DFT (PBE) gives the Nb2Se3 (010) surface (P21/m) (film 6.9 angstroms in thickness) a calculated band gap of 0.00 eV. Experimentally, bulk Nb2Se3 (P21/m) has a band gap of 0 eV (a metal, no gap).

DFT (PBE) predicts that the HfSr2O4 (010) surface (Pbam) (film 5.2 angstroms in thickness) has a surface energy of 1.14 J/m2.

DFT-LDA gives a 2D sheet of NbSe2 (P63/mmc) (thickness of 3 layers) a density of states within about 0.2 eV of the Fermi level of 0.853 states/eV per atom.

EAM (force field) predicts that the (100) surface of TaW (Cmmm) (11.2 Å film) has a surface energy of 2.65 J/m2.

WC gives the NiSi (001) surface (Pmmn) (film 18.7 angstroms in thickness) (remark: doubtful: it includes the strain energy of another functional's geometry) a surface energy of 2.09 J/m2.

SevenNet-l3i5 (machine-learned potential) predicts that a neutral Ga vacancy (site 2 of 3) in Al2Ga5Sb7 (Imm2) (28-site supercell, all Δμ = 0 relative to the elemental phases) has a formation energy of 1.25 eV.

DFT (PBEsol) predicts that the WTaGe2Si2 (010) surface (Amm2) (film 9.3 angstroms in thickness) has a work function of 4.34 eV.

DFT-LDA gives the ordered Si0.5Ge0.25Sn0.25 (100) surface (Pmma) (H-passivated thin film, t = 4.0 Å) a distance between the film's outermost nuclei other than H of 2.070 Å and a shortest distance between two atoms other than H of 2.333 Å.

HSE06@PBE gives a 2D sheet of Janus SnSSe (thickness of 4 layers) (remark: doubtful) an electron affinity of 4.85 eV.

DFT (PBEsol) predicts that Ni2Fe3 (C2/m) has a formation energy of 0.03 eV/atom.

DFT (PBE) gives olivine MnLiAsO4 (remark: not the ground state) a volume of 12.0 Å³/atom.

DFT (PBEsol) predicts that ordered Ga0.8Al0.2As (I-4) has a calculated band gap of 0.69 eV. Experiment gives Ga0.8Al0.2As (alloy, F-43m) a band gap of 1.76 eV (film, low temperature, -400 mV bias, photocurrent onset).

DFT (PBE) gives BaSrZrSnO6 (F-43m) a shear modulus (Hill average) of 89.38 GPa, a Young's modulus (Hill average) of 221.9 GPa, a Poisson's ratio (Hill average) of 0.241, a longitudinal speed of sound in a polycrystal of 6.604 km/s, a transverse speed of sound in a polycrystal of 3.857 km/s and an elastic Debye temperature of 520.2 K.

HSE06 hybrid DFT gives the InScLi2O4 (100) surface (I-4m2) (film 10.6 angstroms in thickness) a calculated band gap of 3.97 eV.

PET-OMat-S (machine-learned potential) gives AlLiS2 (P3m1) a volume of 20.1 Å³/atom.

rev-vdW-DF2 predicts that substitutional S on the N site (site 2 of 2) in δ3-MoN (substitution level 1/16) has a density of states within about 0.4 eV of the Fermi level of 0.432 states/eV per atom.